1. ordered W0.5Mo0.5O3 [#160], external pressure of 8 GPa: r2SCAN volume 13.4 Å³ per atom
2. La3As2P [#164]: optB88-vdW volume 29.2 Å³ per atom
3. Y4N3 [#139]: PBEsol volume 16.5 Å³ per atom
4. Hf2NiAl [#25]: optB86b-vdW volume 17.3 Å³ per atom
5. MgMnNi4Au2N2 [#139]: PET-OMat-S (machine-learned potential) (remark: not the ground state) volume 12.0 Å³ per atom
6. antifluorite dipotassium sulfide, under uniaxial strain of +1% in the [111] direction: WC volume 32.9 Å³ per atom [experiment: unstrained K2S (Fm-3m): volume 33.65 Å³/atom (diffraction)]
7. AuAsTe4 [#12]: vdW-DF3-opt1 volume 26.7 Å³ per atom
8. MgAg2SiSe4 [#121]: PBEsol volume 24.6 Å³ per atom
9. Ca4MgSe5 [R-3m]: PBEsol volume 24.2 Å³ per atom
10. NaLi2YSb2 [P-3m1]: PBEsol volume 22.1 Å³ per atom
11. Cs2MgH4 [I4/mmm], -1.6% uniaxial strain along [100]: HSE06 volume 19.6 Å³ per atom [experiment: unstrained Cs2MgH4 (Pnma): volume 23.59 Å³/atom (diffraction)]
12. Pt4Ag [R-3m]: HISS volume 15.4 Å³ per atom
13. SrPdP [#109], under uniaxial strain of -0.5% in the [100] direction: PBEsol volume 21.0 Å³ per atom
14. sodium lutetium sulfide [#166], +1.5% equibiaxial strain in (0001): rev-vdW-DF2 volume 21.9 Å³ per atom [experiment: unstrained NaLuS2 (R-3m): volume 21.69 Å³/atom (300 K, diffraction)]
15. Zr4O2SbS [#187]: r2SCAN+SOC volume 16.2 Å³ per atom
16. CaYS2 [P4/mmm]: vdW-DF3-opt2 volume 21.3 Å³ per atom
17. TlLiMg3O4 [#8]: PBEsol volume 12.6 Å³ per atom
18. niobium trialuminide [#194]: vdW-DF3-opt2 volume 16.1 Å³ per atom
19. ZrIrCu [#63], external pressure of 15 GPa: r2SCAN volume 15.3 Å³ per atom
20. Ba3Ta2O8 [R-3m]: WC volume 17.1 Å³ per atom
21. TiMo3Si2 [#42]: PBEsol volume 14.4 Å³ per atom
22. In3GaAl3P7 [#160]: PBEsol volume 22.4 Å³ per atom
23. BaMgIn2 [#225]: HSE06 volume 30.1 Å³ per atom
24. InAl2BAs4 [P3m1]: MACE-MPA-0 (machine-learned potential) volume 22.8 Å³ per atom